DFT results

A sheet of WMoS2Te2 in P2/m (2 layers) was studied in SCAN+rVV10, where its CBM depth below vacuum equals 4.90 eV. Within PET-OMat-S+D3(BJ) (machine-learned potential), Ga4NAs2Sb(100) in I-42m, no. 121 (13.8 Å film) is found to have a surface energy σ of 1.06 J m⁻². A (11-20) surface slab of Hf4InC2Sb (about 8 Å thick (on the ordered crystal's own axes)) was studied in HSE06, where its density of electronic states g(E) within roughly 0.2 eV on either side of the Fermi level equals 0.400 states/eV per atom. Hf3SnN2 in P6_3/mmc, no. 194 was studied in mBEEF, where its density of electronic states g(E) within roughly 0.4 eV on either side of the Fermi level equals 0.274 states/eV per atom. Within r²SCAN, a neutral iron-on-platinum antisite (FePt) in Fe3Co2PtNi6 in Pmm2, no. 25 (48-atom cell) is found to have an average nearest-neighbor outward relaxation at the defect site of -0.031 Å and a largest atomic shift in the host crystal of 0.072 Å. Within PBEsol, a (010) surface slab of MgPd3P (about 8 Å thick (on the ordered crystal's own axes), with Li for the outermost Mg) is found to have a density of electronic states g(E) within roughly 0.2 eV on either side of the Fermi level of 0.564 states/eV per atom. A hafnium dopant on a tungsten site (HfW) in WMn4Ru in F-43m, no. 216 (1 in 4) was studied in MS1 (remark: doubtful: it includes the strain energy of another functional's geometry), where its ΔE_sub equals -0.51 eV. A (100) surface slab of MgY4In3 (about 10 Å thick ({110} on the underlying cubic axes), with Ga for the outermost In) was studied in r²SCAN, where its density of electronic states g(E) within roughly 0.2 eV on either side of the Fermi level equals 0.734 states/eV per atom. Within PBEsol, L12 Ni3Ge(311) (6.4 Å film) is found to have a WF of 4.76 eV. CrZrTaC3(010) in Imm2, no. 44 (8.9 Å film) was studied in MACE-MPA-0 (machine-learned potential), where its surface energy σ equals 1.68 J m⁻². The (10-10) surface of Be3N2 in P63/mmc (7.4 Å film) was studied in HSE06, where its calculated band gap E_g equals 3.92 eV. Measurements on Be3N2 (Ia-3) find a band gap of 3.8 eV (film, ellipsometry). YNi4GaAl2(10-10) in R-3m, no. 166 (5.8 Å film) was studied in HSE06, where its density of electronic states g(E) within roughly 0.2 eV on either side of the Fermi level equals 0.365 states/eV per atom. Ge2TeSe in P4/mmm, no. 123 was studied in HSE06 (remark: doubtful: it includes the strain energy of another functional's geometry), where its ΔE_mix vs. Fm-3m GeTe and Fm-3m GeSe equals 21.04 meV/atom. Within PBEsol, WPt12Al3 in P4/mmm, no. 123 is found to have a density of electronic states g(E) within roughly 0.4 eV on either side of the Fermi level of 0.511 states/eV per atom. Within r²SCAN, a lutetium dopant on a hafnium site (LuHf) in Mg2HfSnO6 in R3, no. 146 (1 in 4) (remark: doubtful) is found to have a mean dopant-site bond length (CN = 6) of 2.182 Å. Within LDA, a sheet of CaMnCl4 in P2/m (1 layer) is found to have a CBM depth below vacuum of 4.62 eV. An aluminum dopant on a titanium site (AlTi) in corundum-type titanium sesquioxide (1 in 16) was studied in r²SCAN, where its density of electronic states g(E) within roughly 0.4 eV on either side of the Fermi level equals 0.452 states/eV per atom. Within SevenNet-l3i5 (machine-learned potential), a titanium dopant on a hafnium site (TiHf) (next to 4 C and 1 N) in Hf8C4N3 in C2/m, no. 12 (1 in 16) is found to have a ΔE_sub of 0.07 eV. RbCaH3 in Pm-3m was studied in HSE06, where its calculated band gap E_g equals 4.48 eV. CoPd6Zn in P4/mmm, no. 123 was studied in PBEsol+DMFT, where its largest long-lived d-shell local moment in the paramagnetic state equals 1.869 μ_B and its largest equal-time local magnetic moment of any d shell equals 1.973 μ_B. AgAsS in Pnma, no. 62 was studied in r²SCAN, where its unit cell dimension a equals 12.03 Å, its cell length b equals 3.873 Å, its cell parameter along the c axis equals 6.040 Å, its crystallographic density D_x equals 5.073 g cm⁻³, its mean distance to the closest neighbouring atom equals 2.326 Å and its minimum atomic pair distance r_min equals 2.222 Å. The (010) surface of Cr2Ag2SbS6 in C2/m (5.4 Å film) was studied in HSE06, where its magnetic moment equals 0.45 μB per atom. Ti3Cu2Ga(101) in P4/mmm, no. 123 (10.8 Å film) was studied in HSE12s (remark: doubtful: it includes the strain energy of another functional's geometry), where its surface energy σ equals 2.06 J m⁻². Within PBEsol, a neutral Sr vacancy in NaSrRu2O6 in Pmc21 (40-atom cell) is found to have a maximum site-projected spin moment of 0.603 μ_B. MnCo2Si in P4/mmm, no. 123 was studied in PBEsol (remark: doubtful: the average over energy may be far from the value at the Fermi level itself, and can even change the other way), where its degree of spin polarisation around E_F equals 51.78 %. A lead dopant on a niobium site (PbNb) (4-fold site) in pentaniobium trisilicide (Nb5Si3) in Fmmm, no. 69 (1 in 20) was studied in PBEsol, where its ΔE_sub equals 4.78 eV. The (001) surface of BaCdO2 in Pnma (6.0 Å film) was studied in HSE03, where its calculated minimum vertical band gap equals 2.813 eV. Ca3Ga2Ge4 in C2/m was studied in r2SCAN+SOC, where its density of electronic states g(E) within roughly 0.2 eV on either side of the Fermi level equals 0.100 states/eV per atom. The (100) surface of Fr2SnI4 in I4/mmm (9.2 Å film) was studied in HSE06, where its mean distance to the closest neighbouring atom equals 3.343 Å, its film thickness measured between the outermost atomic centers equals 6.389 Å and its minimum atomic pair distance r_min equals 3.008 Å. Mg8Pd2Ag4SnSi in C2/m, no. 12 was studied in PET-OMAD-S (machine-learned potential), where its E_f equals -0.30 eV atom⁻¹. Within HSE06, an aluminum dopant on a mercury site (AlHg) in AgHg2TlS4 in I-42m, no. 121 (1 in 8) (remark: doubtful: it includes the strain energy of another functional's geometry) is found to have a ΔE_sub of -1.81 eV. U2O2Te in I4/mmm, no. 139 was studied in PBEsol+SOC, where its maximum site-projected spin moment equals 2.276 μ_B and its max. abs. orbital moment on a single atom equals 1.974 μ_B.